Computed values

Ca₂Cu₃AlGe₄ [P-4m2] by HSE => DOS within ~0.4 eV of EF 0.218 states/eV per atom
Ca₂SnBiO₆ [R3] by SCAN+rVV10 => DOS within ~0.4 eV of EF 0.209 states/eV per atom
D019 Fe₃Sn [P6₃/mmc] by AM05 => DOS within ~0.4 eV of EF 0.762 states/eV per atom, spin polarization near EF -26.25 %, highest spin moment of any atom 2.362 μB; vs experimental value: ordered moment 2.2 μB (for Fe, saturation magnetisation)
chalcopyrite AgGaSe₂, cobalt substituting for silver, 1 out of 8 by r2SCAN+rVV10 => theoretical electronic gap between occupied and empty levels 0.000 eV
MgScAu₂Si₂ [P-6m2], neutral antisite gold on the scandium sublattice, 24-atom supercell, elemental reference states by PET-OMat-S (machine-learned potential) => formation enthalpy 2.8 eV
MgHfCu₄ [F-43m], palladium substituting for copper, 1 out of 16 by LDA (remark: doubtful: it includes the strain energy of another functional's geometry) => energy of substitution -0.7 eV
(100)-oriented MgLu₂Ge₂ surface [P4/mbm], d_slab = 10.6 Å by HSE (remark: doubtful: it includes the strain energy of another functional's geometry) => γ_surf 1.5 J/m2
(11-20)-oriented TaRuGe surface [P-6m2], d_slab = 8.5 Å by GGA-PBEsol => E_vac − EF 4.6 eV
Pd₃Tl₂Se₂ [R-3m] by r²SCAN => theoretical bandgap energy 0.0 eV
Zn3S2Te [P3m1] by GGA-PBEsol => theoretical largest gap near EF 0.248 eV, theoretical electronic gap between occupied and empty levels 0.248 eV
cubic Mg₃N₂, nickel substituting for magnesium, 1 out of 24 by HSE => theoretical largest gap near EF 2.385 eV, theoretical electronic gap between occupied and empty levels 2.385 eV, total spin magnetic moment of the cell 2 μB, highest spin moment of any atom 1.604 μB; vs experimental value: undoped Mg3N2 (Ia-3): band gap 2.8 eV
HfTa5Mo6 [Immm], (001) surface, 20.4 Å film by GGA-PBEsol => DOS within ~0.2 eV of EF 0.853 states/eV per atom
Pd₂In₃, (100) thin film, around 11 angstroms thick, outermost indium swapped out for magnesium by HSE => theoretical bandgap energy 0.0 eV
La2Au3Zn6 [P31m], neutral Au vacancy, 33-atom cell by HSE => DOS within ~0.4 eV of EF 0.486 states/eV per atom
AgCu₃Al₂ [P3m1] by r²SCAN => unit-cell edge length a 2.750 Å, c-axis lattice parameter 12.59 Å
LiYB₄H₁₆ [P-42m], neutral fluorine interstitial, 44-atom supercell, elemental reference states by rMS-RPBEl (remark: doubtful: it includes the strain energy of another functional's geometry) => formation enthalpy 0.1 eV
(010)-oriented Sc₂S₂Te surface [Immm], d_slab = 10.1 Å by EV93 => conduction band minimum below the vacuum level 3.7 eV
PdTl2F6 [P-3m1], (10-10) surface, 10.2 Å film by SevenNet-l3i5 (machine-learned potential) => γ_surf 0.1 J/m2
Hf₂TiSiO₈ [I-4m2], bismuth substituting for titanium, 1 out of 4 by r2SCAN+D3(BJ)-ATM => total spin magnetic moment of the cell 1 μB, highest spin moment of any atom 0.324 μB
Ta₃Mo₂ [I4/mmm] by GGA-PBEsol => DOS within ~0.2 eV of EF 0.821 states/eV per atom, Hill shear modulus 74.19 GPa, isotropic Young's modulus in the Voigt–Reuss–Hill (VRH) scheme 201.5 GPa, c11 382.3 GPa, c12 161.7 GPa, c13 168.6 GPa
TiVInC [P-3m1], neutral missing carbon atom (next to 6 V), 32-atom supercell, elemental reference states by r²SCAN => formation enthalpy 2.8 eV
ordered Ba₀.₅Sr₀.₅PdP [P-3m1] by WC => DOS within ~0.2 eV of EF 0.672 states/eV per atom
Cu4NiSi2S7 [P1], Ge substituting for Si, 1 in 4 by HSE => DOS within ~0.4 eV of EF 0.008 states/eV per atom, total spin magnetic moment of the cell 4 μB, highest spin moment of any atom 1.451 μB
ordered Sr₀.₅Ca₀.₅UO₄ [P2/m], nitrogen substituting for oxygen (site 2 of 4), 1 out of 16 by PBEsol+U => total spin magnetic moment of the cell 1 μB, highest spin moment of any atom 0.605 μB
(100)-oriented RhPt₈Pd₂ surface [C2/m], d_slab = 13.6 Å by HSE12s => theoretical bandgap energy 0.0 eV
Cr2Al [P-3m1], (10-10) surface, 3.5 Å film by r²SCAN => DOS within ~0.2 eV of EF 0.830 states/eV per atom
Mn₂Rh₃Sb [P-3m1] by GGA-PBEsol => DOS within ~0.2 eV of EF 0.615 states/eV per atom, spin polarization near EF -3.40 %, highest spin moment of any atom 3.804 μB
Nb₃Zr₃GeSi₂ [P-62m] by GGA-PBEsol => formation enthalpy -0.5 eV per atom
CdAt₂ [R-3m], 2D slab, thickness of 4 layers by PET-MAD-S 1.6+D3(BJ) (machine-learned potential) => cleaving energy 0.3 J/m2
MgTiO3 [P-1], (010) surface, 9.7 Å film by GGA-PBEsol => γ_surf 1.1 J/m2
TiTaMo2 [Cmcm], (001) surface, 9.0 Å film by r2SCAN+SOC => E_vac − EF 4.6 eV
FePd₃ [P6₃/mmc], cobalt substituting for iron, 1 out of 6 by GGA-PBEsol => DOS within ~0.4 eV of EF 0.959 states/eV per atom, spin polarization near EF -46.66 %, total spin magnetic moment of the cell 23.84 μB, highest spin moment of any atom 3.291 μB